Computed values

crystal; symmetry; system; theory; remark; result; experiment
YAl7N8; Cm; -; DFT-r2SCAN; -; "κL along a at 300 K (BTE, r2SCAN) 39.50 W m⁻¹ K⁻¹; b-axis lattice thermal conductivity at 300 K from the Boltzmann transport equation with r2SCAN 42.93 W m⁻¹ K⁻¹; c-axis lattice thermal conductivity at 300 K from the Boltzmann transport equation with r2SCAN 40.90 W m⁻¹ K⁻¹; phonon mean-free-path at a normalised accumulated thermal conductivity of 0.5 at 300 K (Peierls–Boltzmann equation, r²SCAN) 122.2 nm; mean κ_lat at 300 K with no phonon–isotope scattering (r2SCAN phonon BTE) 41.06 W m⁻¹ K⁻¹; τ_4ph⁻¹/τ_tot⁻¹ for heat-carrying modes (r2SCAN-BTE, T = 300 K) 2.0 %"; -
LiLa3Ti2O9; P21/c; -; r²SCANh; -; net magnetization 0.00 μ_B/atom; -
Ca2PrRh; Cmcm; -; DFT-r2SCAN; -; formation energy per atom -0.36 eV/atom; -
Sc4NbN5; I4/m; -; r²SCAN with the coupling to phonons; -; Sommerfeld constant γ from r2SCAN 9.82 mJ/(mol K²); -
LiV3O8; P21/m; (10-2) surface; DFT-r2SCAN; perhaps lowered by a distortion; surface energy γ 0.40 J m-2; -
Na4Fe(P3O9)2·2H2O; P-1; -; r²SCAN+U; -; average volume per atom 12.7 Å3/atom; -
Sc3Al5O12; Ia-3d; -; GW (G0W0@r²SCAN); -; theoretical bandgap 7.02 eV; -
Li2Cr3SbO8; P63mc; -; r²SCAN+U; -; bulk modulus 164 GPa; -
LaCuGe2; Cmcm; -; DFT-r2SCAN; -; formation energy per atom -0.68 eV/atom; -
Ba2MgH6; P-3m1; -; r²SCAN with independent particles and HSE06's gap, at 589 nm; -; "Δn at 589 nm (for hν < direct Eg) 0.037; real part of the refractive index at 589 nm (provided the direct gap exceeds the photon energy) 2.13"; -
CaIrB; Cmce; -; DFT-r2SCAN; -; "current spin polarization (I_maj − I_min)/(I_maj + I_min) 0.00 %; minimum plasma frequency over all directions 1.33 eV; highest Drude plasma frequency along any direction 3.64 eV; ρ × λ 29.4 10⁻¹⁶ Ω m²; best-axis ρλ product 19.7 10⁻¹⁶ Ω m²; resistivity–mean free path product along the least favorable axis 94.0 10⁻¹⁶ Ω m²"; -
B3 MgSe; -; -; G0W0@r²SCAN (with r²SCAN's spin-orbit coupling added); -; "minimum vertical band gap from one-shot GW with spin-orbit coupling 4.47 eV; lowest direct bandgap relative to the fundamental bandgap (one-shot GW with spin-orbit interaction) 0.00 eV"; -
SnPN3; P21; -; DFT-HSE06; -; "κL along a at 300 K (HSE06, BTE) 11.32 W m⁻¹ K⁻¹; BTE-calculated LTC along the b axis at 300 K using HSE06 15.71 W m⁻¹ K⁻¹; c-axis lattice thermal conductivity at 300 K from the Boltzmann transport equation with HSE06 12.05 W m⁻¹ K⁻¹; κ-weighted median phonon MFP (HSE06, BTE, 300 K) 175.2 nm; κL,avg (300 K, isotopically pure, BTE, HSE06) 13.72 W m⁻¹ K⁻¹; relative weight of the four-phonon channel in the scattering of phonons that carry heat, from HSE06-based Boltzmann transport at 300 K 9.2 %"; -
orthopyroxene ZnSiO3; -; -; r²SCANh; without LO-TO splitting; highest optical phonon frequency at Γ 1128 1/cm; -
Hf2CuGa3; Cm; partner: sapphire(0001); a learned potential, on a structure that it relaxed and DFT didn't; -; "MLIP work of adhesion to sapphire(0001) (MLIP-relaxed, not DFT-relaxed) 1.88 J m-2; Wad/W_coh on α-Al2O3(0001) (MLIP, geometry optimized with the MLIP rather than DFT) 0.45"; -
CuZn2AlSe4; I-42m; -; r²SCAN+rVV10; -; average volume per atom 21.9 Å3/atom; -
CuZn3InS5; P1; -; r²SCAN+rVV10; -; "maximum acousto-optic figure of merit M2 for longitudinal waves 6.81 10⁻¹⁵ s³/kg; maximum n⁷p²/(ρv) for Brillouin scattering 61.7 10⁻⁹ m² s/kg; pressure coefficient of the mean refractive index -1.78 10⁻³ per GPa; maximum stress-optic coefficient 20.61 per TPa"; -
Li3LaAs2; P-3m1; -; r²SCAN+rVV10; -; "shear modulus of elasticity 43 GPa; Young's modulus E 103 GPa"; -
Rb3ThF7; Cm; -; DFT-r2SCAN; -; ²²⁹Th NQCC 384.1 MHz; -
Na5ReO6; C2/m; -; DFT-r2SCAN; -; average volume per atom 11.8 Å3/atom; volume 10.83 Å³/atom (diffraction)
LiPd2Ag3; Cmmm; -; DFT-r2SCAN; -; "r2SCAN resistivity of a square wire of width 8 nm at 300 K, including any spin-orbit correction 18.0 micro-ohm cm; electron transport relaxation time τtr at 300 K (Drude model, r2SCAN, incl. any SOC correction) 39.4 fs; phonon contribution to the resistivity at 77 K from Ziman's formula with the r2SCAN functional and any spin-orbit coupling (SOC) correction 0.60 micro-ohm cm; unscreened plasma frequency (r2SCAN, spin-orbit corrected where applicable) 5.97 eV; relative increase in electron-phonon resistivity with temperature at 300 K in r²SCAN (spin-orbit correction included, if any) 0.359 % per K; resistivity anisotropy ρ_max/ρ_min 1.06"; -
BiZrO4; P-1; -; DFT-r2SCAN; -; average volume per atom 13.3 Å3/atom; -
ZrMo2O8; C2/c; -; DFT-HSE06; -; average volume per atom 13.1 Å3/atom; volume 13.00 Å³/atom (diffraction)
tetragonal BaTiO3; P4mm; (100) surface; DFT-r2SCAN; -; surface energy γ 1.18 J m-2; -
Sc2OsSn; P4/mmm; -; DFT-r2SCAN; -; "mass density 8.32 g/cc; cohesive energy 5.44 eV/atom; density of states at the Fermi energy 0.24 per eV per atom"; -
MnFe4Si3; Im-3m; -; DFT-r2SCAN; -; average volume per atom 10.4 Å3/atom; -
AlGe3C3N; Pm; (010) surface; DFT-r2SCAN; -; ionization energy 4.93 eV; -
CrReO4; C2/m; -; r²SCAN+rVV10; -; net magnetization 0.00 μ_B/atom; -
TmZn3; Pnma; -; DFT-r2SCAN; -; bulk modulus 86 GPa; -
Ge3TeSe2; P-3m1; -; optB86b-vdW; -; net magnetization 0.00 μ_B/atom; -
LuTiB4; P6/mmm; -; DFT-r2SCAN; -; net magnetization 0.00 μ_B/atom; -
TlSn3Te4; Cmmm; (110) surface; r²SCAN+rVV10; -; surface energy γ 0.37 J m-2; -